[PBE] Bi4 Ge3 O14 Sn1 (R-3m): CBM effective mass = 0.83 m₀
[LDA] tetragonal FeTe (P4/nmm): mean density of states in a window of roughly ±0.2 eV centred on E_F = 0.874 states/eV per atom, Fermi-surface average of v_F = 2.576 10⁵ m/s, spin polarization near the Fermi level = -6.62 %, largest atomic spin magnetic moment = 1.866 Bohr magnetons; vs expt.: ordered moment = 2.3 μB (for Fe, approximate)
[WC] CoCu (P-6m2): mean density of states in a window of roughly ±0.4 eV centred on E_F = 1.013 states/eV per atom, spin polarization near the Fermi level = -60.86 %, largest atomic spin magnetic moment = 1.508 Bohr magnetons
[PBEsol] Cu1 Fe1 (P4/mmm), (110) slab, 3.5 Å film: net magnetization = 1.42 μB per atom
[PBEsol] Al2 As1 Ga2 P3 (Amm2): harmonic mean of the directional hole effective masses = 0.230 m₀, arithmetic mean of the Voigt and Reuss shear moduli = 46.96 GPa, Hill-averaged Young's modulus = 118.3 GPa, Poisson's ratio ν_H in the Hill approximation = 0.259, Vickers hardness H_V from an empirical formula = 7.091 GPa, speed of sound (longitudinal, polycrystalline) = 6.344 km s⁻¹
[PBEsol] As1 Cd1 I1 Zn1 (R3m), (11-20) slab, 4.4 Å film: surface energy per unit area = 0.16 J m⁻²
[PBEsol] Ag2InGaO4 (P2/m): computed widest DOS gap near the Fermi level E_F = 0.338 eV, computed highest occupied to lowest unoccupied eigenvalue gap = 0.338 eV
[PBE] Au1 F4 Na1 (I4/mcm), neutral native Na interstitial (Na(i)), 24-atom cell: computed highest occupied to lowest unoccupied eigenvalue gap = 0.000 eV
[PBE+D3(BJ)] Sb4SSe2Te3 (Cm): bulk modulus = 40 GPa
[HSE06@PBE] Bi3 Sb1 Te6 (Cm), neutral missing Te atom (V(Te)) (site 5 of 6), 30-atom cell: computed widest DOS gap near the Fermi level E_F = 0.387 eV, computed highest occupied to lowest unoccupied eigenvalue gap = 0.387 eV
[PBE] Br1 H1 Sr1 (P4/nmm): mean high-frequency relative permittivity = 3.865, n_avg (long-wavelength limit, mean over directions) = 1.966, linear birefringence (e-ray index minus o-ray index) = 0.003
[PBE+D3] C1 Ge1 Si2 (R3m), (11-20) slab, 7.1 Å film (remark: doubtful: it includes the strain energy of another functional's geometry): surface energy per unit area = 1.27 J m⁻²
[GLLB-SC] Br8 Ca1 Cd1 Zn2 (P-1) (remark: doubtful): harmonic mean of the directional hole effective masses = 2.046 m₀
[PBE] CoNi3Si8 (C2/m), neutral Si vacancy (site 1 of 4), 36-atom cell: mean density of states in a window of roughly ±0.4 eV centred on E_F = 0.255 states/eV per atom
[HSE06] Al3 La1, (0001) surface slab, about 9 Å thick, with Au for the outermost Al (remark: doubtful: this k-mesh is coarse for a metal): workfunction = 3.54 eV
[PBEsol] C49 TiSi2, W substituting for Ti (W(Ti)), 25% W: a-axis length = 3.499 Å, b-axis lattice constant = 13.31 Å, lattice constant c = 3.567 Å, average distance from the impurity site to the 10 nearest atoms = 2.653 Å, relative change in mean atomic volume = -0.489 %
[PBEsol] Al1 K1 Mo2 O8 (P-3m1), (10-10) slab, 4.9 Å film: E_vac − E_CBM = 5.87 eV
[HSE06@PBE] In2Hf2O7 (C2/m), (010) surface, 9.0 Å film: computed bandgap energy = 4.40 eV
[PBE] Hf2TiCN2 (P-3m1), neutral N vacancy, 24-atom cell: mean radial shift ⟨Δr⟩ of the defect's first neighbours (negative if inward) = 0.073 Å, maximum displacement of a host atom from its unrelaxed position = 0.109 Å
[r²SCAN] B2 Mo3 (P4/mbm): a-axis length = 6.006 Å, lattice constant c = 3.150 Å; vs expt.: a = 6, c = 3.15 Å (U3Si2 type)
[LDA] Se1 Te5 Zn6 (P31m), In substituting for Zn (In(Zn)) (site 3 of 3), 5.56% In (remark: doubtful): total magnetic moment per cell = 0.000 Bohr magnetons, largest atomic spin magnetic moment = 0.000 Bohr magnetons
[PET-MAD-S 1.6 (machine-learned potential)] rock-salt SnTe: cell volume per atom = 32.6 Å3/atom; vs expt.: volume = 31.11 Å³/atom (diffraction)
[PBE] Al6P3Sb2As (C2) (remark: doubtful): mean high-frequency relative permittivity = 9.885
[r²SCAN] w-BN (P63mc), (10-10) surface, 4.4 Å film: surface energy per unit area = -0.27 J m⁻²